Simulation summary

| Formula | Space group | Case | Functional | Volume [Å³ per atom] | experiment |
|---|---|---|---|---|---|
| wadsleyite (Mg2SiO4) | Imma | +0.5% uniaxial strain along [001] | PBEsol | 10 | unstrained Mg2SiO4 (Imma): volume 9.63 Å³/atom (diffraction) |
| SiAl7 | P4/mmm | - | PET-OMat-S (machine-learned potential) | 16 | - |
| InB2N2P | Imm2, no. 44 | - | PBEsol | 16 | - |
| NbTi3O8 | Pmm2, no. 25 | - | MACE-MPA-0 (machine-learned potential) | 18 | - |
| Al4PAs3 | P-43m | - | optB88-vdW | 23 | - |
| ordered WSnSe3.5Te0.5 | P3m1, no. 156 | - | rev-vdW-DF2 | 24 | - |
| AlSb | F-43m, no. 216 | +1.6% uniaxial strain along [110] | PBE+D3(BJ) | 29 | unstrained AlSb (F-43m): volume 28.86 Å³/atom (diffraction) |
| TiNbRuAl | F-43m, no. 216 | - | PBEsol | 15 | - |
| ordered PbHf0.5Ti0.5O3 | P4mm, no. 99 | - | PBE | 14 | - |
| Ga3PAs2 | I-4m2, no. 119 | - | MACE-MPA-0 (machine-learned potential) | 23 | - |
| Pb3SnS2Se2 | Pmmm, no. 47 | -1% uniaxial strain along [100] | PET-OMAD-S (machine-learned potential) | 27 | - |
| Ba2ZrSnO6 | P4/mmm, no. 123 | -0.5% uniaxial strain along [100] | r2SCAN | 14 | - |